GeCrTe3 in R-3, nanosheet, 2-layer / rev-vdW-DF2 (remark: doubtful: the gap is so narrow that the bands may be inverted) / hole conductivity effective mass (directional harmonic mean): 0.206 mₑ
Sn3PbGe4Si4 in P1 / DFT-PBEsol / avg. distance from Pb to its 4 NNs: 2.764 Å
In in P63/mmc, (0001) surface, 19.4 Å film / PBEsol+D3(BJ) / vacuum work function: 3.9 eV [experimental value: In (phase not stated): work function 4.12 eV (polycrystal or average over low-index faces)]
orthorhombic dicobalt phosphide(010), 5.2 Å slab / MACE-MPA-0 (machine-learned potential) / specific surface energy: 2.1 J m⁻²
MnP2GeSe6, Ge_P⁰ in a sheet, 30-atom simulation cell / DFT-PBE / total spin magnetic moment of the cell: 14 μB / largest single-site spin moment (m_max): 4.373 μB
CSi3 in Cm / DFT (LDA) / calculated band gap: 0.0 eV
SrPdZnSi2 in I-4m2, Au_Zn, 1/5 substitution / revPBE / DOS within ~0.4 eV of EF: 0.345 states/eV per atom
La5Sb3 in P63/mcm, neutral La interstitial, 32-atom cell / DFT-PBE / DOS within ~0.4 eV of EF: 1.061 states/eV per atom
Zn3SeTe2 in Imm2, (100) surface, 6.3 Å film / MACE-MPA-0 (machine-learned potential) / specific surface energy: 0.2 J m⁻²
orthorhombic tridymite (silica) in C222_1 / Vashishta (force field) / cell volume per atom: 14 Å³/atom [experimental value: volume 15.08 Å³/atom (diffraction)]
SnSiO4 in Cmmm, Al substituting for Si, 1 in 4 / DFT-PBEsol / lattice parameter a: 6.334 Å / unit-cell edge length b: 6.456 Å / c-axis length: 2.979 Å / average nearest-neighbor distance at the 6-coordinate dopant site: 1.933 Å / change in cell volume per atom: 2.003 %
NbWS4 in P-6m2, neutral W vacancy, 24-atom cell, from the pure elements / PET-OMAD-S (machine-learned potential) (remark: doubtful: it includes the strain energy of another functional's geometry) / E_form: 6.2 eV
ordered Cd0.5Hg0.5Te(11-20) in R3m, 9.4 Å slab / hybrid DFT (HSE06) / VBM depth below vacuum: 5.6 eV
germanium diselenide(110) in I-42d, 8.6 Å slab / DFT (LDA) (remark: doubtful: it includes the strain energy of another functional's geometry) / specific surface energy: 0.6 J m⁻²
magnesium oxide in Fm-3m / DFT-PBE / cell volume per atom: 10 Å³/atom [experimental value: volume 9.35 Å³/atom (300 K, diffraction)]
ordered W0.5Mo0.5 in Imma, Va_W⁰, W-rich environment, 36 atoms per supercell / DFT-PBE / E_form: 3.0 eV
Th2Cu in I4/mcm / SevenNet-0 (machine-learned potential) / cell volume per atom: 26 Å³/atom [experimental value: volume 26.00 Å³/atom (diffraction)]
C40 tantalum disilicide(0001) in P6_222, 8.8 Å slab / DFT-PBE / ⟨dNN⟩: 2.598 Å / slab thickness between the outermost nuclei: 6.775 Å / closest atom–atom distance: 2.546 Å
TiSi2-type titanium digermanide(010), 4.3 Å slab / DFT (r2SCAN) / calculated band gap: 0.0 eV [experimental value: bulk TiGe2 (Fddd): band gap 0 eV (metallic, no gap)]
TiSi in P63/mmc, (10-10) surface, 11.8 Å film / DFT-PBE / calculated band gap: 0.0 eV [experimental value: bulk TiSi (Pnma): band gap 0 eV (metallic, no gap)]
BaSiN2 in P2_1/c, S_N (4-fold site), 1/16 substitution / DFT-PBE / total spin magnetic moment of the cell: 1 μB / largest single-site spin moment (m_max): 0.089 μB
CdZn4Te5 in I-4m2, (100) surface, 4.4 Å film / DFT-PBEsol (remark: doubtful: it includes the strain energy of another functional's geometry) / specific surface energy: 0.3 J m⁻²
Li4Sc2TaNbS8 in C2/m / PET-OMAD-S (machine-learned potential) / bulk modulus: 65 GPa
Cs2O in R-3m, neutral Cs vacancy, 36-atom cell / DFT-PBE / average outward relaxation of the first-neighbor shell around the defect: 0.396 Å / largest atomic shift in the host crystal: 0.458 Å
ZrGeO4 in I41/a / DFT-PBEsol / average high-frequency dielectric constant: 4.943
B2 TiZn, In_Ti, 1/16 substitution / DFT-PBE / substitution energy: 1.0 eV
orthorhombic GeS in Pnma / rev-vdW-DF2 / calculated band gap: 1.1 eV [experimental value: band gap 1.8 eV (orthorhombic)]
LaPd2Sb2 in P4/nmm, Pb substituting for Sb (5-fold site), 25% Pb / DFT (r2SCAN) / lattice parameter a: 4.732 Å / c-axis length: 10.44 Å / average nearest-neighbor distance at the 5-coordinate dopant site: 2.749 Å / change in cell volume per atom: 1.749 %
RbLaAl2As2 in Pm, Pb_As (3-fold site), 1/8 substitution / DFT-PBE / substitution energy: 1.5 eV
β-mercury sulfide(110), 12.5 Å slab / DFT-PBE (remark: doubtful: it includes the strain energy of another functional's geometry) / specific surface energy: 0.2 J m⁻²
monoclinic indium germanate, Sb_Ge, 1/6 substitution / DFT-PBEsol / lattice parameter a: 6.599 Å / unit-cell edge length b: 8.957 Å / c-axis length: 5.038 Å / average nearest-neighbor distance at the 4-coordinate dopant site: 1.933 Å / change in cell volume per atom: 2.467 %
FeNiB2 in Amm2, Va_B⁰ (site 2 of 2), 24-atom cell, chemical potentials of the pure elements / DFT-PBE (remark: doubtful: it includes the strain energy of another functional's geometry) / E_form: 0.7 eV